Calculated properties

According to PW91, Ru2N (R-3m, rhombohedral) has a mean atomic volume of 11.2 Å³ per atom. At the GW (G0W0@LDA) level, ordered RbBr0.5I0.5 (P4/mmm, tetragonal) shows a calculated lowest direct bandgap of 6.101 eV. According to DFT-PBE, PdHfO3 (R-3) has a min. optical phonon freq. at Γ (imag. as negative) of -117.5 cm-1. At the PBE+D3(BJ) level, ZrPtS4 (P2/m, monoclinic) (+1.2% uniaxial strain along [010]) shows a longest S–X distance (X = first-shell neighbor) of 2.561 Å and an average Poisson strain of -0.377 %. At the SevenNet-0 (machine-learned potential) level, Zn4HfSiO8 (I-4) shows a polycrystalline shear modulus in the Voigt-Reuss-Hill approximation of 28.44 GPa, a Hill Young's modulus E_H of 78.69 GPa, an elastic stiffness c11 of 133.2 GPa, an elastic stiffness c12 of 99.83 GPa, an elastic stiffness c13 of 99.81 GPa and an elastic stiffness c33 of 150.2 GPa. At the DFT-PBE level, SnHgSTe (R3m, rhombohedral) shows a mean atomic volume of 36.5 Å³ per atom. At the DFT-PBEsol level, TlKAs2F12 (P-1) (remark: doubtful) shows a directionally averaged hole effective mass (harmonic mean) of 6.339 m_0. At the PBE+D3(BJ) level, WMo3S3Se5 (P3m1, trigonal) (+3% shear strain between [0001] and [1-100]) shows an E_strained − E_unstrained of 1.182 meV atom⁻¹ and a shear stress component of 0.648 GPa. At the MACE-MPA-0 (machine-learned potential) level, PdCoSi2 (Pmn21, orthorhombic) shows a mean atomic volume of 13.2 Å³ per atom. At the r²SCAN+rVV10 level, Be (P63/mmc, hexagonal) (at 8 GPa) shows a mean atomic volume of 7.5 Å³ per atom. Measurements on Be (P63/mmc) at ambient pressure find a volume of 8.11 Å³/atom (diffraction). According to WC, Tl2InBr3 (Cmmm) (remark: doubtful) has a m_e* of 0.16 m_0. At the DFT-PBEsol level, ordered Ga0.5Al0.5Bi (R3m, rhombohedral) (on the lattice of GaAlSb2) shows a mean nearest-neighbour distance of 2.654 Å and a mean Bi-site bond distance (CN = 4) of 2.657 Å. According to PET-OMAD-S (machine-learned potential), Au3AgSn4 (R3, rhombohedral) has a polycrystalline shear modulus in the Voigt-Reuss-Hill approximation of 20.23 GPa, a Hill Young's modulus E_H of 56.03 GPa, an elastic stiffness c11 of 115.1 GPa, an elastic stiffness c12 of 67.62 GPa, an elastic stiffness c13 of 68.45 GPa and an elastic stiffness c33 of 93.01 GPa. According to PET-OMat-S (machine-learned potential), LiZn (R-3m, rhombohedral) has an enthalpy of formation of -0.12 eV/atom. At the DFT-PBEsol level, L12 Pt3Ga (Pm-3m, cubic) shows a DOS at the Fermi level of 0.654 states/eV per atom, an average Fermi velocity of 3.450 10⁵ m/s, a polycrystalline shear modulus in the Voigt-Reuss-Hill approximation of 94.49 GPa, a Hill Young's modulus E_H of 251.8 GPa, an elastic stiffness c11 of 347.4 GPa and an elastic stiffness c12 of 201.6 GPa. At the Stillinger-Weber (force field) level, ordered Hg0.5Zn0.5Se (R3m, rhombohedral) (+1% biaxial strain in the (0001) plane) (remark: without LO-TO splitting) shows an ω_max(Γ) of 314 cm-1. According to DFT-r2SCAN, Cu3TaAs2I2 (Cmm2, orthorhombic) (+1.5% biaxial strain in the (010) plane) has a m_e* of 1.20 m_0. According to DFT-PBEsol, a free-standing 2D crystal of ReSTe (on the lattice of NbSTe) (remark: doubtful) has a net magnetic moment μ of 0.03 Bohr magnetons per atom. At the GW (G0W0@PBE) level, ordered Ga0.5Al0.5N (P3m1, trigonal) (-2.25% uniaxial strain along [11-20]) shows a calculated lowest direct bandgap of 4.411 eV. At the SevenNet-l3i5 (machine-learned potential) level, ScIn2GaO6 (R3, rhombohedral) (+1.5% biaxial strain in the (10-10) plane) shows a mean atomic volume of 12.3 Å³ per atom. According to DFT-r2SCAN, B1 CaTe has an average high-frequency dielectric constant of 5.881, a polarization-averaged long-wavelength refractive index of 2.425 and a birefringence Δn (n_e − n_o) of 0.000. At the AM05 level, TaMo3S6Se2 (Imm2, orthorhombic) (+2% uniaxial strain along [100], other dimensions held) (remark: doubtful) shows a N(E) within ~0.4 eV of E_F of 0.231 states/eV per atom. At the DFT-PBEsol level, ScVC2 (R-3m, rhombohedral) (remark: doubtful: it includes the strain energy of another functional's geometry) shows an enthalpy of formation of -0.51 eV/atom. At the DFT-PBEsol level, SrCaRu2O6 (I-42m) shows a net magnetic moment μ of 0.33 Bohr magnetons per atom. At the DFT-r2SCAN level, Y6InC2Pb (P4/mmm, tetragonal) shows a DOS at the Fermi level of 0.307 states/eV per atom. According to r²SCAN+D3(BJ)-ATM, ordered MoS0.5Se1.5 (P-6m2, hexagonal) has an enthalpy of formation of -0.82 eV/atom. At the DFT (LDA) level, Mg5ZnO6 (Cmmm, orthorhombic) (at 7.5 GPa) shows a calculated bandgap of 3.03 eV. According to RPBE, β-GaAlO3 (C2/m) (+3.6% biaxial strain in the (010) plane) has a calculated bandgap of 2.43 eV. As measured, GaAlO3 (alloy, R-3c) has a band gap of 6.45 eV (film, XPS energy-loss onset). At the PET-OMAD-S (machine-learned potential) level, wurtzite BN (-1.2% biaxial strain in the (0001) plane) (remark: without LO-TO splitting) shows an ω_max(Γ) of 1144 cm-1. As measured, unstrained BN (hexagonal, AA' stacking, P63/mmc) has a highest zone-centre phonon of 1366 cm⁻¹ (Raman spectroscopy). According to DFT (LDA), PtTe (R-3m, rhombohedral) (+1% uniaxial strain along [1-100]) has a calculated bandgap of 0.00 eV. When unstrained PtTe (R-3m) is measured, the band gap is 0 eV (a metal, no gap). At the PET-OMat-S (machine-learned potential) level, FePb2 (P42/mnm, tetragonal) shows a mean atomic volume of 24.3 Å³ per atom. According to DFT-PBEsol, ordered ZnS0.5Te0.5 (P3m1, trigonal) has a min. optical phonon freq. at Γ (imag. as negative) of 47.88 cm-1.